DFT results

Tl<sub>2</sub>PbCuCl<sub>6</sub> (I4mm) was studied in HSE06, where its calculated energy gap equals 0.22 eV. NiPaIrO<sub>6</sub> (P4<sub>2</sub>nm) was studied in HSE06, where its calculated energy gap equals 1.67 eV. Within HSE06, LiSrBrCl<sub>2</sub> (P2<sub>1</sub>/m) is found to have a calculated energy gap of 6.38 eV. Within HSE06, BaCaMgBr<sub>6</sub> (P-31c) is found to have a calculated energy gap of 5.72 eV. AmVO<sub>4</sub> (Fddd) was studied in r2SCAN, where its calculated energy gap equals 0.63 eV. Within HSE06, BaYAuTeSe<sub>2</sub> (Cmcm) is found to have a calculated energy gap of 1.56 eV. Within r2SCAN, HfCoIrGa (F-43m) is found to have a calculated energy gap of 0.00 eV. ε-FeO(OH) was studied in r²SCAN+U, where its calculated energy gap equals 2.24 eV. Co<sub>3</sub>Al (Cmcm) was studied in r2SCAN, where its calculated energy gap equals 0.00 eV. Within HSE06, BaSrAgBi (F-43m) is found to have a calculated energy gap of 0.23 eV. SrNiF4 (I4/mcm) was studied in HSE06, where its calculated energy gap equals 4.94 eV. Within GW (G0W0 from r²SCAN), Cd<sub>4</sub>TeSe<sub>3</sub> (R3m) is found to have a calculated energy gap of 1.16 eV. Within HSE06, SrGeO<sub>3</sub> (P2<sub>1</sub>/c) is found to have a calculated energy gap of 5.19 eV. As measured, SrGeO3 (cubic perovskite, Pm-3m) has a band gap of 2.7 eV. Ag<sub>2</sub>ScF<sub>5</sub> (Pnma) was studied in HSE06, where its calculated energy gap equals 3.82 eV. Within HSE06, C<sub>11</sub>H<sub>13</sub>BrN<sub>2</sub>O (P2<sub>1</sub>) is found to have a calculated energy gap of 4.93 eV. Within r2SCAN, CaMgAu<sub>5</sub> (I-4m2) is found to have a calculated energy gap of 0.00 eV. Mg<sub>2</sub>NCl (R-3m) was studied in HSE06, where its calculated energy gap equals 3.65 eV. Mn<sub>2</sub>GaCr<sub>3</sub>Se<sub>8</sub> (R-3m) was studied in r2SCAN, where its calculated energy gap equals 0.63 eV. Within HSE06, RbSbSeO<sub>6</sub> (P312) is found to have a calculated energy gap of 4.37 eV. MnFe<sub>2</sub>CoP<sub>2</sub> (Pmc2<sub>1</sub>) was studied in HSE06, where its calculated energy gap equals 0.00 eV. MgV<sub>2</sub>O<sub>2</sub>(BO<sub>3</sub>) (Pbam) was studied in HSE06, where its calculated energy gap equals 1.25 eV. Within HSE06, FrRbTe<sub>4</sub> (P4/mmm) is found to have a calculated energy gap of 0.00 eV. Within HSE06, Zr3Ni3Bi4 (I-43d) is found to have a calculated energy gap of 0.62 eV. Within HSE06, tetragonal Na₂MnAlS₄ (I4̄, #82) is found to have a calculated energy gap of 1.74 eV. Within r2SCAN, Ag<sub>6</sub>F<sub>5</sub> (C2/m) is found to have a calculated energy gap of 0.00 eV. Zn<sub>2</sub>P<sub>2</sub>S<sub>7</sub> (C2) was studied in HSE06, where its calculated energy gap equals 3.40 eV. Within HSE06, Na3LiZr3Se8 (R-3m) is found to have a calculated energy gap of 1.15 eV. Cs<sub>2</sub>RbCu<sub>2</sub>Br<sub>6</sub> (C2/m) was studied in HSE06, where its calculated energy gap equals 0.00 eV. Within r²SCAN+U+rVV10, RbCo<sub>2</sub>SnCl<sub>8</sub> (R-3) is found to have a calculated energy gap of 0.30 eV. Within HSE06, RbPrHgTe<sub>3</sub> (Cmcm) (remark: 4f levels left out) is found to have a calculated energy gap of 1.62 eV. Tl<sub>2</sub>Zr(PO<sub>4</sub>)<sub>2</sub> (P-3) was studied in HSE06, where its calculated energy gap equals 5.25 eV. CeYH<sub>2</sub>Br<sub>4</sub> (P-6m2) was studied in HSE06, where its calculated energy gap equals 3.94 eV.